DFT results

Crystal  Space group  System  Functional  Result  expt.
trigonal aluminum chromium oxide (Al4Cr2O9)  No. 165  (0001) slab, outermost layer Cr, subsurface 3 O, from the bulk band edges  hybrid DFT (HSE06)  valence band maximum below the vacuum level 5.50 eV  -
rhombohedral gadolinium copper oxide (GdCuO2)  No. 166  (01-12) slab, outermost layer O, subsurface GdCu  DFT (r2SCAN)  surface energy σ 0.74 J m⁻²  -
6H-SiC  P63mc  -  DFT (r2SCAN)  theoretical band-gap energy 2.39 eV  band gap = 3.0 eV (6H, 300 K)
tetragonal CdBeSi2As4  No. 82  (101) slab, outermost layer Cd, subsurface As, from the bulk band edges  DFT (r2SCAN)  valence band maximum below the vacuum level 4.96 eV  -
C15 Al2Sc  No. 227  (110) slab, outermost layer half a layer of Al, subsurface ScAl  DFT (r2SCAN)  outward relaxation of surface Al atoms relative to the slab center -0.13 Å  -
orthorhombic potassium oxopentachloromolybdate(V)  No. 62  (100) slab, outermost layer half a layer of O2Cl2, subsurface Mo, 2 Cl, 2 K, Cl, 2 Cl, Cl, 2 K, 2 Cl, Mo and O2Cl2, from the bulk band edges  r²SCAN+rVV10  electron affinity (EA) 4.70 eV  -
Heusler GaTiFe2  -  (100) slab, outermost layer TiGa, subsurface 2 Fe  DFT (r2SCAN)  electron work function 3.50 eV  -
orthorhombic vanadium boride (V2B3)  No. 63  v_B^0, B-rich growth conditions, 4c site at fractional coordinates (0, 0.48, 0.25)  DFT (r2SCAN)  unrelaxed E_form 1.33 eV; change in total magnetization 0.0 μ_B  -
NaH3Se2O6  P21/c  (011) surface, ending in H over Se, O, O and H, from the bulk band edges  hybrid DFT (HSE06)  electron affinity (EA) 1.74 eV  -
Rb2PdC2  P-3m1  (21-30) surface, ending in Rb over PdC2  DFT (r2SCAN)  energy of occupied surface states above the valence band maximum 0.79 eV; isotropic surface stress f (tensile positive) 0.2 N/m  -
monoclinic Al2CaSiO6  No. 9  B_Si  r²SCAN with HSE06 band edges  unpaired electron count at charge +1 0.00; unpaired electron count at charge 0 1; unpaired electron count at charge -1 0.00  -
tetragonal Cd2OS  No. 122  (001) slab, outermost layer half a layer of Cd, subsurface OS  DFT (r2SCAN)  isotropic surface stress f (tensile positive) -0.2 N/m  -
BaYPt2Zn2  P-3m1  (10-11) surface, ending in Y over Pt  DFT (r2SCAN)  electron work function 2.85 eV  -
Heusler SnMnCo2  -  (100) slab, outermost layer MnSn, subsurface 2 Co  DFT (r2SCAN)  electron work function 4.01 eV  -
orthorhombic intermetallic TmNiGa4  No. 63  (100) slab, outermost layer TmNiGa4, subsurface TmNiGa4  DFT (r2SCAN)  outward relaxation of surface Tm atoms relative to the slab center -0.06 Å; outward relaxation of surface Ni atoms relative to the slab center -0.08 Å  -
orthorhombic calcium copper oxide (Ca3Cu2O5)  No. 71  (110) slab, outermost layer half a layer of O, subsurface Ca3Cu2O3  DFT (r2SCAN)  energy of occupied surface states above the valence band maximum 0.25 eV; onset of empty surface states below the bulk CB edge 0.40 eV; isotropic surface stress f (tensile positive) 0.9 N/m  -
monoclinic barium iridium oxide (Ba7Ir6O19)  No. 12  -  DFT (r2SCAN)  cell volume per atom 14.5 Å³ per atom  volume = 14.58 Å³/atom (diffraction)
ATO-type aluminum phosphate  -  (11-20) slab, outermost layer O, subsurface AlPO, from the bulk band edges  DFT (r2SCAN)  electron affinity (EA) 2.20 eV  -
rhombohedral thallium bismuth sulfide  No. 166  Sn_Bi, at the chemical potential limit most favorable to the defect  r²SCAN+rVV10 with HSE06 band edges  charge-state +2 formation energy (EF at the VB maximum) 0.26 eV; charge-state +1 formation energy (EF at the VB maximum) -0.28 eV; charge-state 0 formation energy (EF at the VB maximum) 0.45 eV; charge-state -1 formation energy (EF at the VB maximum) 0.82 eV  -
orthorhombic yttrium silicide (Y3Si)  No. 62  (010) slab, outermost layer Y, subsurface YSi  DFT (r2SCAN)  outward relaxation of surface Y atoms relative to the slab center -0.12 Å  -
cubic intermetallic GdCu4In  No. 216  (111) slab, outermost layer Gd, subsurface Cu  DFT (r2SCAN)  electron work function 2.83 eV  -
rhombohedral magnesium tungsten oxide (Mg3WO6)  No. 148  Al_Mg  r²SCAN with HSE06 band edges  unpaired electron count at charge +1 0.00; unpaired electron count at charge 0 1  -
HgCd4O5  I4/m  -  DFT (r2SCAN)  cell volume per atom 13.3 Å³ per atom  -
tetragonal cesium tetrachloroplatinate  No. 123  (110) slab, outermost layer half a layer of Cs, subsurface Cl, from the bulk band edges  hybrid DFT (HSE06)  electron affinity (EA) 1.63 eV  -